DFT results

With PBEsol, we obtain for TiTaRu2 (#123) (+1% [001] uniaxial strain) an atomic volume of 15 Å^3/atom.

With PBE+D4+U, we obtain for Cs2CuAlI6 (Fm-3m) an atomic volume of 37 Å^3/atom.

Calculations on CoPd (#123) (under biaxial strain of -1% in the (001) plane) with MACE-MPA-0 (machine-learned potential) yield an atomic volume of 13 Å^3/atom.

With PET-OMat-S (machine-learned potential), we obtain for NaCl-type cesium chloride an atomic volume of 44 Å^3/atom. As measured, CsCl (Fm-3m) has a volume of 43.24 Å³/atom (diffraction).

With PET-MAD-S 1.6 (machine-learned potential), we obtain for In2AlP3 (#156) an atomic volume of 24 Å^3/atom.

Calculations on AgCuIn (#74) with PBEsol yield an atomic volume of 17 Å^3/atom.

With PET-OMat-S (machine-learned potential), we obtain for HgZnTe2 (#160) an atomic volume of 33 Å^3/atom.

Calculations on GaAl3O6 (#146) with r2SCAN yield an atomic volume of 9 Å^3/atom.

With PBEsol, we obtain for Ca4NSbBr2 (#119) (at 3 GPa) an atomic volume of 24 Å^3/atom.

With PBE, we obtain for Sc7GaN8 (#10) an atomic volume of 11 Å^3/atom.

Calculations on Hg5SeTe4 (#160) with PBEsol yield an atomic volume of 33 Å^3/atom.

With MACE-MPA-0+D3(BJ) (machine-learned potential), we obtain for AgBiAsI (#160) an atomic volume of 28 Å^3/atom.

With SevenNet-l3i5 (machine-learned potential), we obtain for CsCl-type YRh an atomic volume of 20 Å^3/atom. In the lab, it shows a volume of 19.77 Å³/atom (diffraction).

Calculations on CrTe2 (Pa-3) (spins alternating (001) planes) with PBEsol yield an atomic volume of 23 Å^3/atom.

With LDA, we obtain for Fe2Co3Ag3 (P4mm) (+0.75% uniaxial strain along [001]) an atomic volume of 13 Å^3/atom.

With LDA, we obtain for Pb2MgMoO6 (#87) an atomic volume of 12 Å^3/atom.

With r2SCAN, we obtain for Ca3Cd8 (#229) an atomic volume of 25 Å^3/atom.

With r2SCAN, we obtain for RuTiCN (#186) an atomic volume of 11 Å^3/atom.

With r2SCAN, we obtain for RhNbO4 (#109) an atomic volume of 11 Å^3/atom.

Calculations on Au2In6Sn (#164) (under biaxial strain of +2.4% in the (0001) plane) with SevenNet-0 (machine-learned potential) yield an atomic volume of 27 Å^3/atom.

Calculations on SiGe (#156) with rev-vdW-DF2 yield an atomic volume of 22 Å^3/atom.

Calculations on HfSnS2Se2 (#156) (under biaxial strain of -3% in the (0001) plane) with PET-OMat-S+D3(BJ) (machine-learned potential) yield an atomic volume of 23 Å^3/atom.

Calculations on BaPbAl4Te8 (#89) (under biaxial strain of -1.5% in the (001) plane) with PBE yield an atomic volume of 34 Å^3/atom.

Calculations on TiSn2GeO8 (#35) with r2SCAN yield an atomic volume of 11 Å^3/atom.

With BKS (force field), we obtain for SiO2 (silicon dioxide) (#141) an atomic volume of 8 Å^3/atom. As measured, SiO2 (P3221) has a volume of 12.55 Å³/atom (diffraction).

With rVV10, we obtain for Pt3Ge (#225) (at 15 GPa) an atomic volume of 15 Å^3/atom.

Calculations on FeBi (Cmcm) with MACE-MPA-0 (machine-learned potential) (remark: not the ground state; doubtful: it relaxed to a cell whose proportions differ from the given one's by over 8%) yield an atomic volume of 21 Å^3/atom.

Calculations on MgGa2GeN4 (#25) with PET-MAD-S 1.6 (machine-learned potential) yield an atomic volume of 12 Å^3/atom.

Calculations on rhombohedral potassium niobium oxide with PBE yield an atomic volume of 13 Å^3/atom. Experiment gives KNbO3 (P4mm) a volume of 12.98 Å³/atom (diffraction).

With PBEsol, we obtain for B2 cobalt monosilicide an atomic volume of 10 Å^3/atom.

Calculations on Ga3AlO6 (#146) (under biaxial strain of -1% in the (0001) plane) with PBE yield an atomic volume of 10 Å^3/atom.

With PBE+D3(BJ), we obtain for InGa3Te2Se2 (P3m1) (-2.4% biaxial strain in the (0001) plane) an atomic volume of 27 Å^3/atom.